Calculated properties

| Compound | Space group | Case | Method | Remark | Calculated band gap [eV] | expt. |
|---|---|---|---|---|---|---|
| Ba4Ge3O10 | I4/mmm | - | GW (G0W0 from PBEsol) | - | 1.8 | - |
| Pd₂Ga₂Ge | P-3m1 | - | GGA-PBEsol | - | 0.0 | - |
| Ag3Al | P-6m2 | - | N12-SX | - | 0.0 | - |
| K₂AgOBr | P4/mmm | - | HSE | - | 2.4 | - |
| indium(I) sulfide | P-3m1 | - | HSE | - | 0.0 | - |
| HgBe₃S₃Se | R3m | - | HSE | - | 2.2 | - |
| GaGe₅ | P-3m1 | - | vdW-DF3-opt2 | - | 0.0 | - |
| Mg₃Sn₂ZnO₆ | Pm | - | LDA | - | 1.8 | - |
| Hf₂Zr₂O | P-3m1 | - | HISS | - | 0.0 | - |
| Zn2Mg2SeTe3 | R3m | +2% uniaxial strain along [11-20], other dimensions held | AM05 | - | 1.6 | - |
| indium monotelluride | R3m | - | r2SCAN+D4 | - | 0.8 | InTe (tetragonal TlSe-type, I4/mcm): band gap = 0.4 eV (77 K, scanning tunnelling spectroscopy) |
| layered LiMoO₂ | R-3m | under 2 GPa | HSE12s | - | 0.0 | - |
| In₂AlAs₂Sb | I-4m2 | under 4.5 GPa | r2SCAN+D3(BJ) | - | 0.9 | - |
| Al3P2Sb | I-4m2 | +2% uniaxial strain along [001] | QSGW | - | 1.7 | - |
| V₅Cr₃ | R32 | - | HISS | doubtful: it relaxed to a cell whose proportions differ from the given one's by over 8% | 0.0 | - |
| CaPb₄S₅ | I4/m | - | HSE | - | 1.6 | - |
| Ti₂SnS₅Te | P1 | - | LDA | - | 0.0 | - |
| PdSn₂ | Fm-3m | - | M06-SX | - | 0.0 | PdSn2 (phase not stated): band gap = 0 eV (a metal, no gap) |
| LaNi₃Cu₂ | P6/mmm | biaxially strained by -1.2% in the (0001) plane | HISS | - | 0.0 | unstrained LaNi3Cu2 (Haucke compound, P6/mmm): band gap = 0 eV (a metal, no gap) |
| bismuth tetratitanate | C2/m | - | DD-r2SCANH | - | 3.9 | Bi2Ti4O11 (monoclinic, C2/c): optical gap = 3.24 eV (powder, UV-Vis diffuse reflectance) |
| MnAg₂AuS₄ | I-42m | biaxially strained by +1% in the (001) plane | HSE | - | 0.0 | - |
| Rb2TiBr6 | I4/m | on the lattice of Rb2ZrBr6 | HSE | - | 2.7 | - |
| aluminum antimonide | P4₂/mnm | - | sX-LDA | - | 1.0 | AlSb (phase not stated): band gap = 1.6 eV (indirect, approximate absorption edge, optical absorption) |
| Pb₄SSeTe₂ | Pmm2 | - | LC-ωPBE | - | 4.5 | - |
| TaVCr₄Ga₂ | I4/mmm | - | GGA-PBEsol | doubtful | 0.0 | - |
| PtMn | P4/mmm | - | PBEsol+SOC | - | 0.0 | band gap = 0 eV (metallic, no gap) |
| α-SnS | Pnma | - | mBJ | - | 1.3 | band gap = 1.05 eV (alpha-SnS, orthorhombic Pnma) |
| Cd5STe4 | I-4 | +2.25% shear strain between [001] and [110] | GGA-PBEsol | - | 0.6 | - |
| HgZn₄TeS₄ | P1 | - | r2SCAN-L | - | 1.5 | - |
| Al₃PAs₂ | Imm2 | under 4 GPa | HSE | - | 2.0 | - |
| CaLi2In | Fm-3m | - | HISS+SOC | - | 0.0 | - |
| YInSc₂Ga₂N₆ | Cm | - | AM05 | - | 1.6 | - |